DFT results

Calculations on Y6Zn3HgIn2 (space group I4mm) with LDA (remark: doubtful: it includes the strain energy of another functional's geometry) yield an energy relative to the composition-weighted average of Y$_{3}$Zn$_{2}$In and Y$_{3}$Hg$_{2}$In in their P4/mmm forms of 3.423 meV per atom. With LDA, we obtain for ordered Mg$_{0.75}$Hg$_{0.25}$S (space group Cmmm) (remark: doubtful: the gap is so narrow that the bands may be inverted) a harmonic mean of the directional hole effective masses of 0.465 m0. With LAK, we obtain for Nb$_{3}$CrC$_{4}$ (space group Pm$\bar{3}$m) (-1% (001) biaxial strain) a net magnetization of 0.30 μ_B/atom. Calculations on KCsMg$_{2}$As$_{2}$ (space group P4mm) with PBEsol+D3 yield a volume of 28.0 Å³/atom. Calculations on RbAgCdTe2 (space group I-4m2) with mBEEF yield a computed smallest valence-to-conduction band gap at the same k-point of 1.405 eV. With r²SCAN, we obtain for ordered MgSe$_{0.5}$Te$_{0.5}$ (space group R$\bar{3}$m) (-0.5% uniaxial strain parallel to [1$\bar{1}$00]) a length of lattice vector a of 4.023 Å, a unit-cell parameter c of 19.82 Å, a volumetric mass density of 4.564 g/cm³, a mean nearest-neighbour (NN) spacing of 2.815 Å, a shortest Se nearest-neighbour distance of 2.782 Å and a maximum first-shell Se–neighbour separation r$_{max}$ of 2.795 Å. With LDA, we obtain for FeRh$_{2}$In (space group P4/mmm) a DOS within ~0.2 eV of E$_{F}$ of 1.032 states/eV per atom, a Fermi velocity averaged over the Fermi surface of 2.009 10⁵ m/s, a near-E$_{F}$ spin polarization of -72.03 % and a maximum atom-resolved spin moment of 3.053 μ_B. With r²SCAN, we obtain for RuRhPbO$_{6}$ (space group P312) (P = 8 GPa) a length of lattice vector a of 5.101 Å, a unit-cell parameter c of 4.560 Å, a volumetric mass density of 8.197 g/cm³, a mean nearest-neighbour (NN) spacing of 1.973 Å and a mean Rh-site bond distance (CN = 6) of 1.976 Å. Calculations on VCrIr$_{3}$Mn$_{3}$ (space group P$\bar{6}$m2) with MACE-MPA-0 (machine-learned potential) yield a volume of 12.9 Å³/atom. Calculations on β-AgAlO$_{2}$ (+3% uniaxial strain parallel to [001]) with GW (G₀W₀@PBEsol) yield a computed E$_{g}$ of 2.23 eV. Experiment gives unstrained AgAlO2 (Pna21) a band gap of 2.95 eV (powder). Calculations on CaAuRuSi2 (space group I-4m2) with MACE-MPA-0 (machine-learned potential) yield a volume of 17.8 Å³/atom. With PBEsol+D3(BJ)+SOC, we obtain for NaSe (space group R3m) (keeping the NaS lattice) (remark: doubtful: the gap is so narrow that the bands may be crossed or inverted) a computed smallest valence-to-conduction band gap at the same k-point of 0.141 eV. With PET-OMat-S+D3(BJ) (machine-learned potential), we obtain for Sr$_{2}$SnI$_{6}$ (space group C2/m) (+3% (001) biaxial strain) (remark: without LO-TO splitting) a maximum zone-center phonon frequency (no LO-TO splitting) of 138 cm⁻¹. Calculations on Nb$_{4}$InC$_{2}$Se (space group P$\bar{6}$m2) with HSE (remark: doubtful: it includes the strain energy of another functional's geometry) yield a ΔE$_{f}$ of -0.69 eV atom⁻¹. Calculations on Li$_{2}$YAlO$_{4}$ (space group I$\bar{4}$2m) (keeping the Li$_{2}$LaAlO$_{4}$ lattice) with mBJ yield a computed smallest valence-to-conduction band gap at the same k-point of 5.970 eV. Calculations on orthorhombic BaSi$_{2}$ (space group Pnma) with r²SCAN yield a maximum first-shell Ba–neighbour separation r$_{max}$ of 3.887 Å.